First-principles data

| formula | symmetry | system | observed | method | remark | result |
|---|---|---|---|---|---|---|
| S1 Se1 W1 | P3m1 | +1.6% equibiaxial strain in (0001) | - | PBE+D3(BJ) | - | electron effective mass m* 0.42 m_e |
| W2O5 | Pmmn | on the lattice of Cr2O5 | - | rev-vdW-DF2 | - | mean NN distance 1.819 Å; mean W-site bond distance (CN = 5) 1.910 Å |
| zinc blende GaAs | F-43m | ε_[111] = +1%, uniaxial | unstrained GaAs (cubic, F-43m): band gap 1.4 eV (298 K) | GW (G0W0@PBE) | - | computed energy band gap 0.9 eV |
| ordered Sn0.5Si0.5O2 | P-42_1m | - | - | MACE-MPA-0 (machine-learned potential) | - | formation enthalpy -2.2 eV atom⁻¹ |
| Ba2 Nb1 O6 Y1 | Fm-3m | (111)-plane biaxial strain: +2%, cell clamped out of plane | - | DFT (PBEsol) | - | strain energy per atom 11.30 meV/atom; direction-averaged in-plane stress σip (positive for tension) 6.167 GPa |
| wurtzite SiC | - | ε_[0001] = +1%, uniaxial | unstrained SiC (P63mc): volume 10.34 Å³/atom (diffraction) | GFN1-xTB (tight binding) | - | mean atomic volume 11 Å3/atom |
| As3 Tl4 | R-3m | - | - | PET-OMat-S (machine-learned potential) | without LO-TO splitting | ω_max(Γ) 98 1/cm |
| InB2P3 | Fmm2 | - | - | rVV10 | - | electronic density of states near the Fermi level (within about 0.2 eV) 0.074 states/eV per atom |
| tetragonal Ta5Si3 | - | +0.8% equibiaxial strain in (001) | unstrained Ta5Si3 (I4/mcm): density 13.06 g/cm³ (X-ray); unstrained Ta5Si3 (tetragonal, second form, I4/mcm): a = 6.503, c = 11.849 Å | DFT (PBEsol) | - | lattice parameter along the a axis 6.557 Å; unit-cell parameter c 11.75 Å; volumetric mass density 13.00 g/cm3; mean NN distance 2.562 Å; shortest bond length from Si to its first coordination sphere 2.416 Å; maximum distance from Si to its first-shell neighbors 2.938 Å |
| Ag1 Al3 Li2 O6 | C2/m | - | - | SevenNet-l3i5 (machine-learned potential) | without LO-TO splitting | ω_max(Γ) 679 1/cm |
| IrCu2 | P-3m1 | - | - | LAK | doubtful | average band velocity magnitude at EF 4.273 10⁵ m/s |
| Ge1 O8 Ti3 | Cm | +3% equibiaxial strain in (100) | - | GFN1-xTB (tight binding) | doubtful: it relaxed to a cell whose proportions differ from the given one's by over 8% | electron effective mass m* 1.92 m_e |
| B1 NbC | - | - | zone-centre TO phonon 17 THz (zone-centre optical mode, TO and LO not distinguished) | SCAN | without LO-TO splitting | ω_max(Γ) 507 1/cm |
| ordered Al0.75Ga0.25P | Cm | uniaxial strain ∥ [010]: +3.6%, transverse dimensions constant | - | DFT (PBEsol) | - | lowest zone-centre optic mode frequency (negative when imaginary) 92.11 1/cm; average high-frequency dielectric constant 9.067; long-wavelength refractive index n∞ averaged over polarisation directions 3.011 |
| Hf1 Se4 Sn1 | Cmmm | - | - | DFT (PBE) | - | electronic density of states near the Fermi level (within about 0.2 eV) 0.205 states/eV per atom |
| Co4Hf4Si7 | I4/mmm | +2% uniaxial strain along [001] | - | DFT (PBEsol) | - | electronic density of states near the Fermi level (within about 0.4 eV) 0.471 states/eV per atom; strain energy per atom 5.615 meV/atom; axial stress under uniaxial loading (tensile positive) 6.545 GPa |
| Ga1 Ir4 Zr1 | F-43m | - | - | DFT (LDA) | - | formation enthalpy -0.3 eV atom⁻¹ |
| YSc2InN4 | I4/mmm | +1.5% uniaxial strain along [100] | - | LAK | - | computed energy band gap 1.2 eV |
| C5 Si3 Ti2 | P3m1 | uniaxial strain ∥ [0001]: +1%, transverse dimensions constant | - | DFT (PBEsol) | - | strain energy per atom 1.280 meV/atom; axial stress under uniaxial loading (tensile positive) 3.561 GPa |
| Al1 Ga1 In1 P3 | P3m1 | - | - | GW (G0W0@PBE) | - | computed Eg (direct) 1.832 eV |
| LiCaAlF6 | P-31m | - | - | r2SCAN+rVV10 | doubtful: it includes the strain energy of another functional's geometry | energy per atom referenced to the P-31c atomic arrangement 356.5 meV/atom |
| Al3 Pb1 Pd4 | R3 | - | - | DFT (PBE) | - | mean atomic volume 16 Å3/atom |
| Mo2 O8 Zr1 | - | 2D form | - | DFT (PBEsol) | - | formation enthalpy -2.4 eV atom⁻¹ |
| ordered W0.5Mo0.5Si2 | P2 | +3% equibiaxial strain in (001) | - | DFT (LDA) | doubtful: it includes the strain energy of another functional's geometry | strain energy per atom 38.82 meV/atom |
| Al1 B5 N6 | P3m1 | ε_[1-100] = +1%, uniaxial | - | PBE+D3 | - | computed Eg (direct) 4.623 eV |
| O5 V2 | C2/m | keeping the Nb2O5 lattice | - | PBE+U | doubtful | electron effective mass m* 1.93 m_e |
| Mo3 Re1 S4 Se4 | P-6m2 | - | - | DFT (r2SCAN) | - | computed energy band gap 0.0 eV |
| Ca4 Nb1 S8 Sb1 | C2/m | - | - | DFT (PBE) | - | mean atomic volume 25 Å3/atom |
| Al2 Cu3 Ir3 | R-3m | - | - | vdW-DF-cx | - | electronic density of states near the Fermi level (within about 0.2 eV) 0.648 states/eV per atom |
| ordered Sr0.5Ca0.5RuO3 | I-42m | uniaxial strain ∥ [110]: +3%, transverse dimensions constant | - | DFT (PBEsol) | - | electronic density of states near the Fermi level (within about 0.2 eV) 0.671 states/eV per atom; spin polarization near the Fermi level -19.83 %; largest atomic spin magnetic moment 0.782 μ_B; strain energy per atom 9.568 meV/atom; axial stress under uniaxial loading (tensile positive) 8.141 GPa |
| Ag2NiSn | Fm-3m | - | - | DFT (LDA) | - | electronic density of states near the Fermi level (within about 0.2 eV) 0.497 states/eV per atom; average band velocity magnitude at EF 6.480 10⁵ m/s; c11 113.2 GPa; c12 138.4 GPa; c44 54.32 GPa |
| theta-Al2O3 | C2/m | +2% uniaxial strain along [001], other dimensions held | - | PET-OMAD-S (machine-learned potential) | - | strain energy per atom 4.395 meV/atom; axial stress under uniaxial loading (tensile positive) 7.390 GPa |